ScAg<sub>5</sub>As in P4/mmm, no. 123
functional: DFT (LDA)
formation energy from the elements: 0.01 eV per atom

Mo<sub>2</sub>GaC in P-6m2, no. 187, +1.5% shear deformation between [1-100] and [11-20]
functional: DFT-r2SCAN
mean nearest-neighbour (NN) spacing: 2.314 Å
shortest Mo–X distance (X in the first shell): 2.169 Å
largest Mo–ligand distance in the first coordination shell: 2.173 Å

Sr<sub>3</sub>TaN<sub>3</sub> in Cmcm, no. 63
functional: vdW-DF2
formation energy from the elements: -1.16 eV per atom

C<sub>8</sub>H<sub>20</sub>Cl<sub>4</sub>Se<sub>2</sub>Sn in P2<sub>1</sub>/c, no. 14, external pressure of 1 GPa
functional: r2SCAN+D3(BJ)-ATM
cell volume per atom: 11.0 A^3/atom
lab value: C8H20Cl4Se2Sn (P21/c) at ambient pressure: volume 11.92 Å³/atom (120 K, diffraction)

PdCd in Pm-3m
functional: DFT (LDA)
remark: doubtful
mean Fermi speed: 8.014 10⁵ m/s

Pb<sub>3</sub>SnMgTe<sub>5</sub> in R3m, no. 160, -2% uniaxial strain parallel to [11-20]
functional: vdW-DF2
CBM effective mass: 0.21 m0

TiSnPtS<sub>6</sub> in P3m1, no. 156
functional: r2SCAN+rVV10
CBM effective mass: 0.94 m0

gamma-SeO2 in Pmc21, +5.4% shear strain between [001] and [100]
functional: B1WC
calculated minimum direct energy gap: 5.134 eV

Ag<sub>6</sub>SeO<sub>6</sub> in R-3, no. 148, biaxially strained by -1% in the (11-20) plane
functional: PET-OMat-S (machine-learned potential)
cell volume per atom: 14.3 A^3/atom

In<sub>6</sub>N<sub>3</sub>P<sub>2</sub>As in Pmm2, no. 25
functional: r2SCAN+D4
remark: doubtful: it includes the strain energy of another functional's geometry
formation energy from the elements: 0.11 eV per atom

Li<sub>2</sub>MgNi<sub>3</sub>H<sub>9</sub> in P-3m1, no. 164, biaxially strained by +3% in the (0001) plane, cell otherwise fixed
functional: DFT-r2SCAN
remark: doubtful
total energy per atom referenced to zero strain: 8.622 meV per atom

C<sub>32</sub>H<sub>34</sub>N<sub>2</sub>O<sub>2</sub>S<sub>2</sub> in P-1, no. 2
functional: r2SCAN+D3(BJ)
cell volume per atom: 9.0 A^3/atom
lab value: volume 9.44 Å³/atom (173 K, diffraction)